Calculated properties

Calculations on monoclinic BaBiBS4 [C2/m, #12] with r2SCAN meta-GGA yield a calculated band gap of 2.33 eV. Experimentally, BaBiBS4 (C2/m) has a band gap of 2.34 eV (experimental value quoted from Geng et al.).